DFT results

Ti3Nb2CN4 (space group Cm) / r2SCAN / cell length a 10.14 angstrom / lattice constant b 3.061 angstrom / lattice parameter c 7.518 angstrom
MoSiC2 (space group R3m) / PBE / cell length a 3.113 angstrom / lattice parameter c 16.77 angstrom
GeTiO3, sheet / PBEsol / cell length a 4.988 angstrom / out-of-plane distance between the outermost atoms 4.065 angstrom
parkerite-type Rh3Bi2S2, substitutional Sn impurity at the Bi site (Sn_Bi) (site 1 of 2), x_Sn = 12.5% / PBEsol / cell length a 11.26 angstrom / lattice constant b 8.269 angstrom / lattice parameter c 7.910 angstrom / average of the 6 shortest interatomic distances from the doping site 2.813 angstrom / change in cell volume per atom -0.654 %
HgMg4S5 (space group Cm), Br substituting for S (site 2 of 5), 1 in 15 / r2SCAN / cell length a 7.020 angstrom / lattice constant b 4.053 angstrom / lattice parameter c 16.94 angstrom / average of the 4 shortest interatomic distances from the doping site 2.897 angstrom / change in cell volume per atom 2.565 %
Cd2HgS3 (space group I-4m2), substitutional P impurity at the S site (P_S) (next to 4 Cd), on 1 of 15 sublattice sites / r2SCAN / cell length a 4.193 angstrom / lattice parameter c 17.52 angstrom / average of the 4 shortest interatomic distances from the doping site 2.501 angstrom / change in cell volume per atom -0.039 %
Sc2Ga2YN5 (space group I-4m2) / PBEsol / cell length a 3.377 angstrom / lattice parameter c 23.94 angstrom / density ρ 4.724 g/cc / avg. NN distance rNN 2.050 angstrom / average nearest-neighbor distance around Sc (CN = 4) 2.085 angstrom
Sn2GeSi (space group R3m) / LDA / cell length a 4.211 angstrom / lattice parameter c 21.14 angstrom
GeSi7 (space group Pm), As substituting for Ge, 1 in 4 / r2SCAN / cell length a 6.350 angstrom / lattice constant b 3.844 angstrom / lattice parameter c 6.683 angstrom / average of the 4 shortest interatomic distances from the doping site 2.430 angstrom / change in cell volume per atom 0.001 %
Ga4C (space group R-3m) / PBE / cell length a 7.669 angstrom / lattice parameter c 17.53 angstrom
WPt2 (space group Immm), substitutional Nb impurity at the W site (Nb_W), on 1 of 9 sublattice sites / PBEsol / cell length a 2.766 angstrom / lattice constant b 3.936 angstrom / lattice parameter c 8.287 angstrom / average of the 12 shortest interatomic distances from the doping site 2.778 angstrom / change in cell volume per atom 0.453 %
SrCu2As2 (space group P-3m1), S substituting for As, 16.7% S / r2SCAN / cell length a 4.078 angstrom / lattice parameter c 7.061 angstrom / average of the 4 shortest interatomic distances from the doping site 2.459 angstrom / change in cell volume per atom -1.376 %
GaAlNP (space group P3m1), substitutional Sn impurity at the Ga site (Sn_Ga), (0001) biaxial strain ε∥ = +2% (ordered-cell indexing), 1 of 9 sublattice sites / PBEsol / cell length a 3.526 angstrom / lattice parameter c 5.812 angstrom / average distance from the impurity site to its closest neighbour 2.129 angstrom / change in cell volume per atom 1.172 %
SiGe (space group P-3m1) / PBEsol / cell length a 3.924 angstrom / lattice parameter c 12.85 angstrom
cubic spinel Ge3N4 / PBEsol / cell length a 8.233 angstrom; vs experiment: a = 8.213 Å (γ, spinel)
α-quartz GeO2 / PBE / cell length a 5.083 angstrom / lattice parameter c 5.764 angstrom; vs experiment: a = 4.987, c = 5.652 Å (α-quartz type, 299 K)
FeB-type TiSi / PBEsol / cell length a 6.454 angstrom / lattice constant b 3.620 angstrom / lattice parameter c 4.963 angstrom; vs experiment: a = 6.55, b = 3.64, c = 4.99 Å (published cell of synthetic TiSi, on the paper's own axes)
LuTlSe2 (space group R-3m), substitutional P impurity at the Se site (P_Se), x_P = 12.5% / r2SCAN / cell length a 4.082 angstrom / lattice parameter c 22.77 angstrom / average of the 3 shortest interatomic distances from the doping site 2.767 angstrom / change in cell volume per atom -2.239 %
B2 NiGa / PBE / cell length a 2.921 angstrom; vs experiment: a = 2.892 Å (diffraction)
PdPt3Si4 (space group Amm2), substitutional Co impurity at the Pt site (Co_Pt) (site 2 of 2), x_Co = 16.7% / PBEsol / cell length a 3.352 angstrom / lattice constant b 6.699 angstrom / lattice parameter c 9.849 angstrom / average of the 6 shortest interatomic distances from the doping site 2.392 angstrom / change in cell volume per atom -3.002 %
In5As2Sb3 (space group R3m), substitutional Mg impurity at the In site (Mg_In) (site 2 of 5), x_Mg = 20% / PBEsol / cell length a 4.453 angstrom / lattice parameter c 55.20 angstrom / average of the 4 shortest interatomic distances from the doping site 2.686 angstrom / change in cell volume per atom -1.471 %
Zn5S3Se2 (space group R3m) / r2SCAN / cell length a 3.886 angstrom / lattice parameter c 47.71 angstrom
Sc3YAl2N6 (space group C2), substitutional Mg impurity at the Al site (Mg_Al) (6-fold site), on 1 of 6 sublattice sites / PBE / cell length a 5.435 angstrom / lattice constant b 9.658 angstrom / lattice parameter c 5.441 angstrom / average of the 6 shortest interatomic distances from the doping site 2.300 angstrom / change in cell volume per atom 0.234 %
TaWS2Se2 (space group P3m1), substitutional P impurity at the S site (P_S) (next to 3 Ta), on 1 of 8 sublattice sites / PBE+D3(BJ) / cell length a 3.292 angstrom / lattice parameter c 12.34 angstrom / average of the 3 shortest interatomic distances from the doping site 2.439 angstrom / change in cell volume per atom -0.028 %